Calculations on Sc₃Te in Cmcm, no. 63 with PET-OMAD-S (machine-learned potential) yield an atomic volume of 22.8 Å3/atom.
With SCAN, we obtain for Cs2SeN2 in R-3m an atomic volume of 30.9 Å3/atom.
In experiments on SrO (Fm-3m), the volume is 17.01 Å³/atom (diffraction). With r2SCAN+D4, we obtain for B1 strontium oxide an atomic volume of 17.1 Å3/atom.
With BEEF-vdW, we obtain for Ru₂Ge in Fm-3m, no. 225 an atomic volume of 16.1 Å3/atom.
Experiment gives Au3Zn (Cmce) a volume of 16.26 Å³/atom (diffraction). Calculations on Au₃Zn in I4/mmm, no. 139 with r2SCAN+SOC yield an atomic volume of 16.5 Å3/atom.
In experiments on CdV2O6 (C2/m), the volume is 12.01 Å³/atom (diffraction). Calculations on CdV2O6 in Amm2 with SOGGA yield an atomic volume of 17.1 Å3/atom.
Calculations on Au₂In₂PdSb in R3m, no. 160 with r2SCAN yield an atomic volume of 22.6 Å3/atom.
With r2SCAN, we obtain for aluminum antimonate in I-4, no. 82 an atomic volume of 19.1 Å3/atom.
With PBEsol, we obtain for PtAu₃ in C2/m, no. 12 ((001) biaxial strain, ε = -2.4%) an atomic volume of 16.3 Å3/atom.
Calculations on HfNb2S6 in P-31m with r2SCAN+D3(BJ) yield an atomic volume of 20.1 Å3/atom.
With HSE03, we obtain for ordered Sn₀.₇₅Ge₀.₂₅ in Fm-3m, no. 225 an atomic volume of 24.8 Å3/atom.
Calculations on Sr₂ThCu₂S₅ in C2/m, no. 12 with PBEsol yield an atomic volume of 21.5 Å3/atom.